cubic antiperovskite K3OI by r2SCAN+rVV10 => average volume per atom 28.9 Å³ per atom [experiment: volume = 29.49 Å³/atom (diffraction)]
V4SiSe4S4 (#216) by r2SCAN+rVV10 (remark: the magnetic order is undecided) => magnetic moment 0.00 μB/atom
Ca2BiVO6 (#36), nitrogen replacing oxygen (N_O) by r2SCAN, against HSE06's band edges => ionization energy of the deepest defect level, measured from the nearer band edge 1.35 eV, dopant acceptor ionization energy EA − EV 1.35 eV
FeB-type lanthanum monosilicide (#62) by r2SCAN+rVV10 => K0 72 GPa
Ru5Rh3 (#25), dilute-limit Cu incorporation by r2SCAN => ΔH_sol(Cu) 0.36 eV, E_sol(Cu) at the solubility limit 0.36 eV, ΔV per Cu atom -1.2 Å³, change in heat of solution ΔH_sol on going from the elemental reference to saturation 0.00 eV
LiMn3O(PO4)3 (P21/m) by r2SCAN+U => D_calc 3.40 g/cc, formation energy ΔEcp relative to the most competing phases 32 meV atom⁻¹
Cu2InAlSe3S (#1) by HSE06 => calculated E_gap 1.63 eV
NaTbSe4 (#125) by HSE06 (remark: 4f levels left out) => calculated E_gap 1.15 eV
Ti5VIr6 (#71) by r2SCAN => shear modulus 109 GPa, E-modulus 284 GPa
Cu2MgSiTe3S (Cm) by r2SCAN+rVV10 => formation energy from the elements -0.42 eV/atom
Cu2Ga2TeSe3 (C2) by HSE06 => average volume per atom 23.5 Å³ per atom
Ti6SiN4 (Cmcm) by r2SCAN => K0 222 GPa